{"compound": "delafossite silver indium oxide", "method": "HSE06", "calculated band gap Eg [eV]": 1.64, "observed": "band gap 2.1 eV (3-layer polytype, powder, diffuse reflectance)"}
{"compound": "LiScPt2", "space_group": "Fm-3m", "method": "PBEsol", "formation energy per atom [eV per atom]": -0.93}